First-principles data

erniggliite (Tl2As2SnS6), +1.2% (0001) biaxial strain by r²SCAN => volume 26.3 Å³ per atom [experiment: unstrained Tl2As2SnS6 (P-3): volume 25.17 Å³/atom (diffraction)]
fluorite-type silicon dioxide (Fm-3m, no. 225) by GGA-PBEsol => energy relative to the C2221 structure 1121 meV/atom
tetragonal ordered Sn0.2Si0.8C (I-4m2, no. 119) by r²SCAN (remark: doubtful: it includes the strain energy of another functional's geometry) => energy of formation -0.07 eV per atom
HfNb5N6 (C2/m), +0.75% uniaxial strain along [100] by SevenNet-0 (machine-learned potential) => volume 11.1 Å³ per atom
baddeleyite-type TiO2 (P21/c), -0.8% biaxial strain in the (001) plane by GGA-PBEsol => theoretical smallest direct gap 2.288 eV [experiment: unstrained TiO2 (anatase, I41/amd): smallest direct gap 3.5 eV]
cubic cesium lead tribromide (Pm-3m, no. 221) by HSE06@PBE => theoretical band gap 2.14 eV
trigonal K2AgF3 (P-3m1, no. 164) by GGA-PBE => elastic constant C33 50.54 GPa, elastic constant C44 8.90 GPa
Sr2FeNbO6 (P4/mmm) by r²SCAN (remark: doubtful) => spin polarisation near the Fermi level -46.33 %
orthorhombic ordered W0.5Mo0.5 (Cmmm, no. 65), (100) in-plane biaxial strain of +2%, no out-of-plane cell relaxation by GGA-PBEsol (remark: without LO-TO splitting) => top optical phonon 224 cm⁻¹
hexagonal dihafnium sulfide (P6_3/mmc, no. 194) by GGA-PBE => density of states within about 0.2 eV of the Fermi level 0.406 states/eV per atom
GeSb2SeTe3, 2D slab, uniaxial ε = -0.5% along the shortest lattice translation by LDA (remark: doubtful: the gap is so narrow that the bands may be inverted) => mean electron mass 0.10 electron masses
cubic titanium(II) selenide (Pm-3m, no. 221) by PW91 => energy of formation -0.86 eV per atom [experiment: TiSe (phase not stated): formation enthalpy -222 kJ/mol, or -1.15 eV/atom (298.15 K, provisional value, uncertainty 42 kJ/mol, phase homogeneity range uncertain, calorimetry)]
osbornite (titanium mononitride) by r²SCAN => density of states within about 0.2 eV of the Fermi level 0.411 states/eV per atom, mean Fermi velocity 7.254 10⁵ m/s
fluorite-type AuIn2, -0.5% (001) biaxial strain by MACE-MPA-0 (machine-learned potential) => energy relative to the unstrained cell 0.281 meV/atom, mean in-plane stress, positive in tension -0.362 GPa
WMoS2Se2, 2D slab by HSE => theoretical smallest direct gap 2.294 eV
trigonal Ga2AlN3 (P3m1, no. 156) by PET-MAD-S 1.6 (machine-learned potential) => lowest optical phonon at the zone centre (negative if imaginary) 127.8 cm⁻¹
tetragonal Na2SbNbO6 (P4/mmm, no. 123) by MACE-MPA-0 (machine-learned potential) => bulk modulus 165 GPa
trigonal MgHg2PAs (P3m1, no. 156) by TPSS => density of states within about 0.2 eV of the Fermi level 0.244 states/eV per atom
Cu3Au-type Pt3Sn by r²SCAN => density of states within about 0.2 eV of the Fermi level 0.280 states/eV per atom, mean Fermi velocity 3.257 10⁵ m/s, shear modulus (Hill average) 66.63 GPa, Young's modulus (Hill average) 181.9 GPa, elastic constant C11 299.6 GPa, elastic constant C12 187.0 GPa
tetragonal MnFeNi6 (P4/mmm, no. 123), +0.8% (001) biaxial strain by MACE-MPA-0 (machine-learned potential) => volume 11.4 Å³ per atom
rock-salt indium(III) nitride by LDA (remark: doubtful: so small a gap may close between the k-points) => theoretical band gap 0.09 eV [experiment: InN (P63mc): band gap 0.7 eV (photoluminescence)]
AlY6Li (P-6m2) by GGA-PBE => density of states within about 0.2 eV of the Fermi level 1.374 states/eV per atom, shear modulus (Hill average) 20.83 GPa, Young's modulus (Hill average) 53.20 GPa, elastic constant C11 67.70 GPa, elastic constant C12 32.30 GPa, elastic constant C13 22.20 GPa
CsCl-type MgPd (Pm-3m) by CHGNet 0.3.0 (machine-learned potential) (remark: without LO-TO splitting) => top optical phonon 139 cm⁻¹
Au2Ag (P63/mmc) by r²SCAN => density of states within about 0.2 eV of the Fermi level 0.242 states/eV per atom
orthorhombic carborundum (Pmm2, no. 25), +1.5% (100) biaxial strain by GGA-PBEsol => lattice constant a 2.773 Å, lattice constant b 10.14 Å, lattice constant c 4.588 Å, density 3.096 g/cm³, mean distance to the nearest neighbour 1.790 Å, shortest distance from Si to its first shell of neighbours 1.831 Å [experiment: unstrained SiC (hexagonal, P63mc): density 3.2 g/cm³ (300 K)]
tetragonal ordered Cs0.5Rb0.5H (P4/mmm, no. 123) by PBE+SOC => mean electron mass 0.45 electron masses
tetragonal Al7As6Sb (I-4m2, no. 119) by LDA (remark: doubtful) => mean electron mass 0.44 electron masses
orthorhombic ordered Sc0.75Al0.25N (Pmmm, no. 47) by PET-MAD-S 1.6 (machine-learned potential) => shear modulus (Hill average) 170.0 GPa, Young's modulus (Hill average) 401.1 GPa, Poisson's ratio (Hill average) 0.180, longitudinal speed of sound in a polycrystal 10.10 km/s, transverse speed of sound in a polycrystal 6.310 km/s, elastic Debye temperature 942.3 K
rhombohedral lithium metaarsenate (R3m, no. 160) by PBE+D3 => lowest optical phonon at the zone centre (negative if imaginary) -123.5 cm⁻¹
hexagonal Hf3Co3GeSi2 (P-6, no. 174) by WC => density of states within about 0.2 eV of the Fermi level 0.671 states/eV per atom, spin polarisation near the Fermi level 0.29 %, largest spin moment on one atom 0.053 μB
rhombohedral NiBrI (R3m, no. 160) by GGA-PBE (remark: doubtful: it includes the strain energy of another functional's geometry) => energy of formation -0.41 eV per atom
Ba2ZrSnO6 (P4/mmm) by GGA-PBE => mean electron mass 0.30 electron masses